Computed values

CdHgAsI in R3m, -1% biaxial strain in the (0001) plane; DFT-LDA; volume: 31.2 Å3/atom
antiperovskite Fe3PdN, (001) biaxial strain, ε = -2.4%; GGA-PBE; net spin moment: 1.60 μB per atom
ZnSnO2 in P4mm, #99; vdW-DF2 (remark: without LO-TO splitting); highest-frequency Γ mode without LO–TO splitting: 472 cm-1
Ag2BiO3 in Pc, +2.25% shear strain between [100] and [010]; GGA-PBEsol (remark: doubtful: it relaxed to a cell whose proportions differ from the given one's by over 8%); harmonic mean of the directional hole effective masses: 1.292 m₀; energy relative to the unstrained structure: 0.456 meV per atom; shear stress: 0.441 GPa
SnGeSi4N8 in Pm, #6, (001) biaxial strain, ε = +0.8%; GFN1-xTB (tight binding); CBM effective mass: 1.45 m₀
Se5S in P1, +2% uniaxial strain along [001]; r²SCAN+D3(BJ); lattice constant b: 6.493 Å; unit cell dimension c: 6.695 Å; ρ_calc: 4.383 g/cm³; ⟨dNN⟩: 2.304 Å; shortest S–neighbor distance in the first coordination shell: 2.230 Å; longest S–X distance (X = first-shell neighbor): 2.234 Å
HfZrTiN3 in P-3m1, P-3m1 order with 33% unlike pairs; PET-OMAD-S (machine-learned potential); ΔEf: -1.93 eV atom⁻¹
K2GeWF12 in Cmmm, #65; PET-MAD-S 1.6 (machine-learned potential) (remark: without LO-TO splitting); highest-frequency Γ mode without LO–TO splitting: 772 cm-1
K2AgFeF6 in I4/mmm, #139; PBE+U; maximum spin magnetic moment on a single atom: 4.390 μ_B
ScBN2 in P3m1, #156; rev-vdW-DF2; harmonic mean of the directional hole effective masses: 1.120 m₀
rocksalt scandium monosulphide in Fm-3m, #225, +1.5% equibiaxial strain in (110), other strain components zero; r²SCAN; wavenumber of the lowest-lying optical phonon at the Brillouin zone centre (negative if imaginary): 286.1 cm-1
CaZrIr6Si4 in P6/mmm, #191, under 3 GPa pressure; GGA-PBE; change in cell volume: -1.407 %
Al2B2N3Sb in P3m1, #156; PW91; average DOS within approximately ±0.2 eV of the Fermi level: 0.201 states/eV per atom
ZrWTe8 in P422, #89, (110) biaxial strain, ε = +1%; GGA-PBEsol; a-axis lattice constant: 6.496 Å; unit cell dimension c: 6.950 Å; ρ_calc: 7.338 g/cm³; ⟨dNN⟩: 2.844 Å; shortest Zr–neighbor distance in the first coordination shell: 2.951 Å; longest Zr–X distance (X = first-shell neighbor): 2.954 Å
Cs2CuNbSe4 in Fddd, #70, under 1.5 GPa pressure; HSEsol; calculated band gap: 2.50 eV
CsCl-type SiRu; PET-OMat-S (machine-learned potential) (remark: without LO-TO splitting); highest-frequency Γ mode without LO–TO splitting: 230 cm-1
Ga3AlAs3Sb in P3m1, #156; r²SCAN (remark: doubtful: it includes the strain energy of another functional's geometry); ΔEf: -0.37 eV atom⁻¹
NbSiC2 in P3m1; GGA-PBE (remark: without LO-TO splitting); highest-frequency Γ mode without LO–TO splitting: 827 cm-1
Ag2SnCSiO7 in P21/m, #11; SevenNet-0 (machine-learned potential); wavenumber of the lowest-lying optical phonon at the Brillouin zone centre (negative if imaginary): 21.38 cm-1
AuAlSe2 in Pmn21, #31, +1.2% uniaxial deformation along [100]; PET-OMat-S+D3(BJ) (machine-learned potential); volume: 23.2 Å3/atom
TlNaCl2 in P4/mmm, #123; GGA-PBE; ΔEf: -1.36 eV atom⁻¹
Bi2Pd in I4/mmm; r²SCAN+D3(BJ); ρ_calc: 11.86 g/cm³; ⟨dNN⟩: 2.961 Å; a-axis lattice constant: 3.368 Å; unit cell dimension c: 12.95 Å; minimum distance from Pd to any other atom: 2.961 Å [lab value: density 11.87 g/cm³ (β, X-ray density), a = 3.369, c = 12.98 Å (tetragonal beta phase, single crystal, X-ray diffraction)]
CoPt2Cu2 in R3m; PET-OMat-S (machine-learned potential) (remark: without LO-TO splitting); highest-frequency Γ mode without LO–TO splitting: 255 cm-1
ZnAuAlO4 in R3m, #160; SevenNet-l3i5 (machine-learned potential); ΔEf: -1.33 eV atom⁻¹
2H-CuAlO2 in P63/mmc; GGA-PBEsol; CBM effective mass: 0.67 m₀
B2 nickel monoaluminide in Pm-3m, #221; DFT-LDA; volume: 11.4 Å3/atom [lab value: volume 11.96 Å³/atom (diffraction)]
Ta4VC5 in C2/m, #12; GGA-PBE; ΔEf: -0.60 eV atom⁻¹
InGa4N5 in I-4m2; revPBE+D3(BJ); volume: 12.3 Å3/atom
Pb2HfTiO6 in P4/mmm; LDA+U; harmonic mean of the directional hole effective masses: 0.430 m₀
Cd3Zn5S5Se3 in Cm, #8, +0.8% uniaxial deformation along [010]; SevenNet-0 (machine-learned potential); energy relative to the unstrained structure: 0.260 meV per atom; axial stress under uniaxial loading (tensile positive): 0.442 GPa
MgSn5O6 in P4mm, +1.5% biaxial strain in the (001) plane; r²SCAN+D3(BJ) (remark: doubtful); relative change in the (001) interplanar spacing: -1.396 %
In2GaAlO6 in R3, #146; PBE0@PBE; calculated band gap: 4.49 eV